First-principles data

Q: What does r2SCAN+rVV10 give for trigonal V2W2S5Te3 in P3m1, #156?
A: The density of states within about 0.4 eV of the Fermi level is 0.266 states/eV per atom, the spin polarisation near the Fermi level is -6.88 % and the largest spin moment on one atom is 1.109 μB.

Task: estimate the r2SCAN result for triclinic HgCu2SiS2Te2 in P1, #1.
Answer: volume 23.3 Å³/atom

Q: What does r2SCAN give for a neutral cobalt monovacancy (VCo) (6-fold site) in orthorhombic Co4La2Ba2O11 in Pmmm, #47 (38-atom cell, μi = μi(pure element)) (remark: doubtful)?
A: The formation energy is 2.39 eV.

Q: What does PBEsol give for Nb4W2Mo3 in P-3m1?
A: The volume is 16.3 Å³/atom.

Q: What does N12 give for monoclinic InTlNa2S4 in P2/m, #10?
A: The calculated widest gap near the Fermi level is 0.848 eV and the calculated gap between filled and empty levels is 0.848 eV.

Task: estimate the r2SCAN+D3(BJ)+SOC result for a sheet of CdI2-type VBr2 in P-3m1 (1 layer) (remark: not the ground state).
Answer: electron affinity 3.03 eV

Q: What does HISS give for the (010) face of barytocalcite CaBaC2O6 (slab thickness = 7.8 Å)?
A: The ionization potential is 7.46 eV.

Q: What does PBEsol give for Co3Cu4 in R-3m?
A: The bulk modulus is 193 GPa.

Q: What does LDA give for the (010) face of monoclinic Bi2Ba2O2Te3 in C2/m, #12 (slab thickness = 4.3 Å) (remark: doubtful: it includes the strain energy of another functional's geometry)?
A: The surface energy is 0.49 J/m2.

Q: What does r2SCAN give for the (100) surface of Ag2CuSnTe4 in I-42m (9.2 Å film)?
A: The work function is 5.00 eV.

Q: What does HSE06 give for vanadium on the indium site in 3R-InAgO2 (1-in-7 replacement) (remark: doubtful)?
A: The calculated widest gap near the Fermi level is 1.312 eV.
In experiments on undoped InAgO2 (R-3m), the optical gap is 1.9 eV (optical onset).

Task: estimate the PBEsol result for the (100) face of orthorhombic ZrSc2O in Cmmm, #65 (slab thickness = 9.5 Å).
Answer: work function 3.51 eV

Q: What does r2SCAN+rVV10 give for monoclinic ZrCuF6 in C2/m, #12?
A: The largest spin moment on one atom is 0.830 μB.

Task: estimate the r2SCAN+D4+SOC result for rhombohedral ZnSe in R3m, #160 (remark: doubtful: it includes the strain energy of another functional's geometry).
Answer: formation energy -0.83 eV/atom
Experiment gives ZnSe (stilleite, F-43m) a formation enthalpy of -163 kJ/mol.

Task: estimate the PBEsol result for the (11-20) face of rhombohedral CuAgF6 in R-3, #148 (slab thickness = 5.2 Å).
Answer: mean distance to the nearest neighbour 1.819 Å, distance between the film's outermost nuclei 5.118 Å and shortest distance between two atoms 1.719 Å

Task: estimate the HSE06 result for the (001) surface of Pt6Ni5P in Immm (17.2 Å film).
Answer: calculated band gap 0.00 eV

Q: What does HSE06 give for a (11-20) film of HfN (≈8-Å-thick layer)?
A: The density of states within about 0.2 eV of the Fermi level is 0.228 states/eV per atom.

Task: estimate the r2SCAN+rVV10 result for nickel on the zinc site (NiZn) in hexagonal Zn3LaMg2 in P6/mmm, #191 (1-in-18 replacement) (remark: doubtful).
Answer: substitution energy 0.44 eV

Q: What does r2SCAN give for Sc substituting for Te in alpha-TeO2 in P41212 (1 in 16)?
A: The calculated widest gap near the Fermi level is 3.148 eV and the calculated gap between filled and empty levels is 0.000 eV.
Experimentally, TeO2 (P41212) has an optical gap of 3.69 eV (from a Tauc plot for an indirect gap, at room temperature, by diffuse reflectance, on a powder).

Q: What does r2SCAN give for neutral interstitial manganese (Mn_i) in monoclinic MnKCl3 in P21/m, #11 (30-atom cell, μi = μi(pure element)) (remark: not the ground state)?
A: The formation energy is 2.63 eV.

Task: estimate the r2SCAN result for the (100) face of monoclinic Mo6WNb3 in P21/m, #11 (slab thickness = 15.0 Å).
Answer: surface energy 3.21 J/m2

Q: What does r2SCAN give for a neutral Ga-on-Sb antisite in Ga3AlP3Sb in Pmm2 (32-atom cell, from the pure elements) (remark: doubtful)?
A: The formation energy is 0.82 eV.

Q: What does r2SCAN+D3(BJ) give for P substituting for Ge in Si2GeSn in Ama2 (1 in 8)?
A: The substitution energy is 0.39 eV.

Task: estimate the HSE06 result for Ni2SnSb in Pmmn.
Answer: calculated band gap 0.00 eV